{"formula": "C7H16ClN3SSn", "sg": "P-1", "xc": "r2SCAN+rVV10", "mean atomic volume [Å^3/atom]": 10.2}
{"formula": "C6HF3N4", "sg": "P212121", "experiment": "volume 13.06 Å³/atom (110 K, diffraction)", "xc": "r2SCAN+rVV10", "mean atomic volume [Å^3/atom]": 12.4}
{"formula": "CsBa2PuO6", "sg": "P21/c", "xc": "r2SCAN", "mean atomic volume [Å^3/atom]": 19.6}
{"formula": "Zr2RhPt", "sg": "Amm2", "xc": "r2SCAN", "mean atomic volume [Å^3/atom]": 18.6}
{"formula": "ZnSnSi2O6", "sg": "C2/c", "xc": "r2SCAN", "mean atomic volume [Å^3/atom]": 13.3}
{"formula": "In3SI7", "sg": "P3m1", "xc": "r2SCAN+rVV10", "mean atomic volume [Å^3/atom]": 35.7}
{"formula": "Ba2Ca2BiSbSe", "sg": "I4mm", "xc": "r2SCAN+rVV10", "mean atomic volume [Å^3/atom]": 37.2}
{"formula": "CmPN2", "sg": "C2/c", "xc": "r2SCAN", "mean atomic volume [Å^3/atom]": 15.9}
{"formula": "C7H9FO3", "sg": "P212121", "xc": "r2SCAN+rVV10", "mean atomic volume [Å^3/atom]": 9.0}
{"formula": "RuRh8", "sg": "I4/mmm", "xc": "r2SCAN", "mean atomic volume [Å^3/atom]": 13.7}
{"formula": "AmZrO3", "sg": "Pnma", "xc": "r2SCAN", "mean atomic volume [Å^3/atom]": 13.8}
{"formula": "KZrF5", "sg": "P-1", "experiment": "volume 13.64 Å³/atom (293 K, diffraction)", "xc": "r2SCAN", "mean atomic volume [Å^3/atom]": 13.7}